{"formula": "InBi", "sg": "P2/m", "xc": "DFT-r2SCAN", "volume per atom [Å³/atom]": 30, "lab value": "InBi (P4/nmm): volume 29.88 Å³/atom (diffraction)"}
{"formula": "CaY3Zr2N6", "sg": "C2/m", "case": "(100) surface, 7.1 Å film", "xc": "r2SCAN+rVV10+SOC", "mean density of states in a window of roughly ±0.2 eV centred on EF [states/eV per atom]": 0.166}
{"formula": "TiW2NbSe8", "sg": "P-6m2", "case": "Ta substituting for W, 1 in 8", "xc": "DFT-r2SCAN", "remark": "doubtful: the cells may differ in a second way, such as a distortion that only some of them made, so their differences needn't come from the stated change", "mean density of states in a window of roughly ±0.4 eV centred on EF [states/eV per atom]": 0.386}
{"formula": "In2Ti6O", "sg": "Fm-3m, no. 225", "case": "(111)-oriented surface, 19.1 Å thick film", "xc": "HISS", "calculated bandgap energy [eV]": 0.0}
{"formula": "Ni4Cu4Ru", "sg": "I4/mmm, no. 139", "xc": "DFT-PBEsol", "calculated bandgap energy [eV]": 0.0}
{"formula": "lanthanum stannate", "sg": "Fd-3m, no. 227", "case": "Br incorporated on the O sublattice (Br_O) (next to 4 La), 1 in every 28 substituted", "xc": "DFT-r2SCAN", "a-axis length [angstrom]": 10.92, "⟨dNN⟩ (dopant site, 4-fold coordination) [angstrom]": 2.757, "volumetric strain based on volume per atom [%]": 5.428}
{"formula": "phosphonium bromide", "sg": "P4/nmm, no. 129", "case": "neutral vacant Br site (Va_Br), 48-atom host supercell", "xc": "vdW-DF-cx", "total magnetic moment per cell [μ_B]": 1, "max. atomic spin moment ms [μ_B]": 0.025}
{"formula": "Ru2CaO6", "sg": "P-31m, no. 162", "case": "(11-20)-oriented surface, 5.2 Å thick film", "xc": "PBEsol+DMFT", "maximum PM-phase persistent d-shell moment [μ_B]": 0.171, "largest equal-time local magnetic moment of any d shell [μ_B]": 1.542}
{"formula": "Ti8C2N", "sg": "C2/m", "xc": "MACE-MPA-0 (machine-learned potential)", "remark": "without LO-TO splitting", "top zone-centre optical mode [cm⁻¹]": 573}
{"formula": "Hf5S7Se3", "case": "two-dimensional structure", "xc": "DFT-r2SCAN", "ionization energy [eV]": 6.3}
{"formula": "Sc5Ru4In", "sg": "P4/mmm", "case": "(101) surface, 6.3 Å film", "xc": "DFT-r2SCAN", "mean nearest-neighbour distance [angstrom]": 2.590, "film thickness (nucleus to nucleus) [angstrom]": 5.680, "separation of the closest pair of atoms [angstrom]": 2.517}
{"formula": "W3Ta4Ti4", "sg": "C2/m, no. 12", "case": "(100)-oriented surface, 14.4 Å thick film", "xc": "r2SCAN+SOC", "mean density of states in a window of roughly ±0.2 eV centred on EF [states/eV per atom]": 1.187}
{"formula": "Zn2AuMg3", "sg": "P4/mmm, no. 123", "xc": "DFT-PBEsol", "remark": "without LO-TO splitting", "top zone-centre optical mode [cm⁻¹]": 268}
{"formula": "Ga2InZnBa", "sg": "Imm2, no. 44", "xc": "mBEEF", "remark": "doubtful: it includes the strain energy of another functional's geometry", "formation energy per atom [eV atom⁻¹]": -0.4}
{"formula": "Sr4NaB3N6", "sg": "Im-3m, no. 229", "xc": "DFT-PBEsol", "volume per atom [Å³/atom]": 15, "lab value": "volume 15.48 Å³/atom (diffraction)"}
{"formula": "Cu3Ni2Ru2", "sg": "R3m, no. 160", "case": "(11-20)-oriented surface, 5.1 Å thick film", "xc": "DFT-HSE06", "remark": "doubtful: it includes the strain energy of another functional's geometry", "surface energy [J m-2]": 2.2}